[MEAM (force field)] B2 PdAl (space group Pm-3m) (remark: without LO-TO splitting): highest optical phonon frequency at Γ = 258 cm^-1
[PET-OMat-S+D3(BJ) (machine-learned potential)] hexagonal TaGaC2 (space group P6_3mc), same cell size and shape as GaVC2 (remark: without LO-TO splitting): highest optical phonon frequency at Γ = 866 cm^-1
[PBEsol] GeHfO3 (space group Pm-3m), at 3 GPa (remark: without LO-TO splitting): highest optical phonon frequency at Γ = 672 cm^-1
[MACE-MPA-0 (machine-learned potential)] monoclinic Ge7Se6Te (space group C2/m) (remark: without LO-TO splitting): highest optical phonon frequency at Γ = 179 cm^-1
[PET-OMat-S (machine-learned potential)] tetragonal Sn2CaBaO6 (space group P4/mmm) (remark: without LO-TO splitting): highest optical phonon frequency at Γ = 735 cm^-1
[PET-MAD-S 1.6 (machine-learned potential)] zinc-blende SiGe, (110) biaxial strain, ε = +1.6% (remark: without LO-TO splitting): highest optical phonon frequency at Γ = 405 cm^-1 [experimental value: Si0.5Ge0.5 (diamond-type random alloy, Fd-3m): highest zone-centre phonon 490 cm⁻¹ (film, 300 K, Raman scattering)]
[MACE-MPA-0 (machine-learned potential)] NbCo2Al (space group P4/mmm) (remark: without LO-TO splitting): highest optical phonon frequency at Γ = 318 cm^-1
[MACE-MPA-0 (machine-learned potential)] AuInV4Se8 (space group F-43m) (remark: without LO-TO splitting): highest optical phonon frequency at Γ = 255 cm^-1
[EAM (force field)] tetragonal CuCoTi2 (space group P4/mmm) (remark: without LO-TO splitting): highest optical phonon frequency at Γ = 300 cm^-1
[SevenNet-l3i5 (machine-learned potential)] orthorhombic ZnLa2O4 (space group Cmce) (remark: without LO-TO splitting): highest optical phonon frequency at Γ = 598 cm^-1
[r2SCAN] hexagonal K3Sb (remark: without LO-TO splitting): highest optical phonon frequency at Γ = 135 cm^-1
[PBE] BSb, nanosheet, biaxially strained in plane by -1% (remark: without LO-TO splitting): highest optical phonon frequency at Γ = 730 cm^-1
[PBE] rock-salt LaAs (space group Fm-3m), -3.6% biaxial strain in the (001) plane (remark: without LO-TO splitting): highest optical phonon frequency at Γ = 160 cm^-1
[Stillinger-Weber (force field)] WMoTe4, sheet (remark: without LO-TO splitting): highest optical phonon frequency at Γ = 315 cm^-1
[PBE+D3(BJ)] rhombohedral GaInSe2 (space group R3m), under biaxial strain of +3% in the (0001) plane, other dimensions fixed (remark: without LO-TO splitting): highest optical phonon frequency at Γ = 249 cm^-1
[PET-MAD-S 1.6 (machine-learned potential)] trigonal Ga5SbN4As2 (space group P3m1) (remark: without LO-TO splitting): highest optical phonon frequency at Γ = 652 cm^-1